| Compound | Symmetry | Case | Theory | Remark | Result | expt. |
|---|---|---|---|---|---|---|
| Ca<sub>2</sub>Ir<sub>4</sub>InGe<sub>3</sub> (calcium iridium indium germanide) | P-4m2 | - | r²SCAN | - | lattice constant a 4.208 Å; lattice constant c 10.55 Å; density 10.50 g/cm³; mean distance to the nearest neighbour 2.630 Å; shortest distance from Ca to its first shell of neighbours 3.207 Å; longest distance from Ca to its first shell of neighbours 3.454 Å | - |
| manganese arsenide (MnAs) | P6<sub>3</sub>/mmc | - | rSCAN | - | magnetic moment 1.6 μB per atom | net moment 1.7 μB/atom (extrapolated to 0 K, on a single crystal) |
| IrO3 | R-3c | +2% biaxial strain in the (11-20) plane | r²SCAN | doubtful | energy relative to the unstrained cell 7.696 meV/atom | - |
| MoTiCSi | R3m | at 3 GPa | LDA | - | density of states within about 0.2 eV of the Fermi level 0.776 states/eV per atom; mean Fermi velocity 3.419 10⁵ m/s | - |
| U<sub>2</sub>NiZnSn<sub>2</sub> intermetallic | P-6m2 | +2% biaxial strain in the (0001) plane | HSE06 | - | theoretical band gap 0.0 eV | - |
| NbPtCu<sub>4</sub> intermetallic | F-43m | - | PET-MAD-S 1.6 (machine-learned potential) | - | bulk modulus 199 GPa | - |
| Mg<sub>2</sub>Ge<sub>2</sub>P<sub>3</sub>As | Pm | -3% uniaxial strain along [001] | r²SCAN | - | energy relative to the unstrained cell 5.047 meV/atom; uniaxial stress, positive in tension -2.256 GPa | - |
| Zr<sub>4</sub>AuAsO<sub>2</sub> | P-6m2 | - | LAK | - | density of states within about 0.2 eV of the Fermi level 0.439 states/eV per atom | - |
| InAlPAs | Pmm2 | at 6 GPa | PBEsol | without LO-TO splitting | highest zone-center phonon 450 cm⁻¹ | - |
| AgAl3 | P63/mmc | on the lattice of RuAl3 | SevenNet-l3i5 (machine-learned potential) | - | elastic constant C11 107.3 GPa; elastic constant C12 151.8 GPa; elastic constant C13 86.17 GPa; elastic constant C33 147.5 GPa; elastic constant C44 4.66 GPa | - |
| Hf<sub>5</sub>C<sub>4</sub>O | R-3m | -3% uniaxial strain along [11-20], other dimensions held | HSE12 | - | theoretical band gap 0.0 eV | - |
| Sn<sub>4</sub>PbSi<sub>3</sub> (tin lead silicide) | Amm2 | - | v2-sregTM | - | density of states within about 0.2 eV of the Fermi level 0.084 states/eV per atom | - |
| Ge<sub>4</sub>TeF<sub>6</sub> | R3 | - | GLLB-SC | doubtful | electron effective mass 0.84 electron masses | - |
| Y<sub>2</sub>Sc<sub>6</sub>SbAs<sub>7</sub> | Imm2 | - | MS-B86bl | - | theoretical band gap 0.0 eV | - |
| ScTi<sub>3</sub>Co<sub>8</sub> intermetallic | R3m | - | MACE-MPA-0 (machine-learned potential) | - | lowest optical phonon at the zone centre (negative if imaginary) 58.77 cm⁻¹ | - |
| copper cadmium tin selenide (Cu<sub>2</sub>CdSnSe<sub>4</sub>) | Pmm2 | - | WC | - | density of states within about 0.2 eV of the Fermi level 0.098 states/eV per atom | - |
| NiAu2CuIn2 | P3m1 | - | PBEsol+DMFT | - | theoretical band gap 0.0 eV | - |
| Pb3SeSTe | No. 15 | - | r²SCAN | - | formation energy -0.6 eV per atom | - |
| Cs4Mg2SnSi | Amm2 | - | mBEEF | - | formation energy -0.1 eV per atom | - |
| C<sub>8</sub>H<sub>14</sub>O<sub>4</sub> | P1 | at 0.5 GPa | r2SCAN+D3(BJ) | doubtful | electron effective mass 5.64 electron masses | - |
| Sc<sub>5</sub>MnPd<sub>4</sub> intermetallic | P4/mmm | no spin | LDA | - | volume 16 Å³ per atom | - |
| AgCuCl6 | R-3 | at 4.5 GPa | MS2 | - | density of states within about 0.2 eV of the Fermi level 0.714 states/eV per atom | - |
| KBaP (potassium barium phosphide) | F-43m | - | r²SCAN | - | bulk modulus 26 GPa | - |
| Pb<sub>4</sub>PtSe<sub>2</sub>Te<sub>3</sub> | I4mm | - | HSE06 | - | theoretical band gap 0.0 eV | - |